Simulation summary

formula	space group	case	functional	remark	result	experiment
Sr2AlTaO6	P4/mmm	+3.6% shear strain between [001] and [100]	revPBE	doubtful	electron band mass 0.43 mₑ	-
PtIrSi	F-43m	-	PBEsol	without LO-TO splitting	highest Γ-point phonon frequency 369 cm^-1	-
ScAsO4	I-4	-	SevenNet-l3i5 (machine-learned potential)	without LO-TO splitting	highest Γ-point phonon frequency 944 cm^-1	-
Co2PtPd	Pmmm	+1.5% biaxial strain in the (001) plane	EAM (force field)	-	⟨σ∥⟩ (tension positive) 4.622 GPa	-
L12 Ni3Ge	-	-	PBE	doubtful	density of states within about 0.2 eV of the Fermi energy 0.483 states/eV per atom	-
BaSrTa2O6	Amm2	at 8 GPa	PET-OMat-S (machine-learned potential)	-	cell volume per atom 13 A^3/atom	-
Cr3Si-type Ta3Si	-	-	PET-OMat-S (machine-learned potential)	-	cell volume per atom 17 A^3/atom	-
Mg2C	Fm-3m	-	r2SCAN	-	polycrystalline Poisson's ratio ν (Hill average) 0.156; vL (polycrystal) 9.312 km s⁻¹; S-wave velocity of the polycrystalline material 5.945 km s⁻¹; θD from the mean sound velocity 822.4 K	-
wurtzite SiGe	P63mc	-1.5% uniaxial strain along [1-100]	PET-MAD-S 1.6 (machine-learned potential)	-	strain energy 2.055 meV/atom; uniaxial normal stress (compression negative) -2.014 GPa	-
Mo2C	Pbcn	at 7.5 GPa	LDA	-	unit-cell edge length a 4.658 Å; lattice parameter b 5.922 Å; unit-cell edge length c 5.111 Å; ρ 9.607 g/cc; ⟨dNN⟩ 2.063 Å; distance from carbon to the closest atom in its first coordination shell 2.063 Å	Mo2C (Pbcn): a = 4.737, b = 6.032, c = 5.202 Å (powder XRD, on the paper's own axes); Mo2C (α, Pbcn) at ambient pressure: density 8.9 g/cm³
Mg2CdZnO4	P4/mmm	-	LDA	-	elastic constant C33 298.0 GPa; elastic constant C44 90.32 GPa; polycrystalline Poisson's ratio ν (Hill average) 0.280; vL (polycrystal) 7.168 km s⁻¹; S-wave velocity of the polycrystalline material 3.965 km s⁻¹; θD from the mean sound velocity 604.7 K	-
MnCoPtPd	Pmm2	-1.5% uniaxial strain along [100]	PBE	-	cell volume per atom 14 A^3/atom	-
AlSbO4	P3_121	-	PBE	-	cell volume per atom 16 A^3/atom	-
MgCo4Ni2Si6	Cmmm	-	PBE	-	cell volume per atom 12 A^3/atom	-
Li2Zn4PtNi	R-3m	-	PET-OMat-S (machine-learned potential)	-	E_form -0.4 eV atom⁻¹	-
LiYTe2	R3m	-	PBE	-	cell volume per atom 38 A^3/atom	-
HfVO4	P4/mmm	-	CHGNet 0.3.0 (machine-learned potential)	-	cell volume per atom 10 A^3/atom	-
Ba2SbTaO6	P4/mmm	-	MACE-MPA-0 (machine-learned potential)	-	lowest ω_opt(Γ) (< 0 if imaginary) -149.9 cm^-1	-
gamma-GaSe	-	-3% biaxial strain in the (0001) plane	PBE+D3(BJ)	-	out-of-plane strain normal to (0001) 1.837 %	-
In2AsSb	P-4m2	-	PET-MAD-S 1.6 (machine-learned potential)	-	lowest ω_opt(Γ) (< 0 if imaginary) 49.37 cm^-1	-
ZnSnO2	Pm	-	PBE	-	electron band mass 0.41 mₑ	-
SnSi3O8	P-4m2	-	PBEsol	-	cell volume per atom 20 A^3/atom	-
FeSe	P6_3mc	-	PET-OMat-S (machine-learned potential)	doubtful: it includes the strain energy of another functional's geometry	total energy with respect to the P4/nmm structure 345.1 meV/atom	-
bcc Fe	-	-	AM05	-	bulk modulus K 213 GPa	bulk modulus 165 GPa